First-principles data

Ba₄BiSb (I4mm), biaxial ε∥ = -3%, (001) plane by r2SCAN -> V/N 42.4 Å3/atom
TiO₂ (P4₂/nmc) by SevenNet-0+D3(BJ) (machine-learned potential) -> V/N 9.7 Å3/atom; vs measured: TiO2 (P42/mnm): volume = 10.38 Å³/atom (diffraction)
ZnHf₂O₅ (Cmcm) by PBEsol -> V/N 13.2 Å3/atom
MgAg2Cd (Fm-3m) by vdW-DF-C09 -> V/N 18.0 Å3/atom; vs measured: volume = 18.29 Å³/atom (diffraction)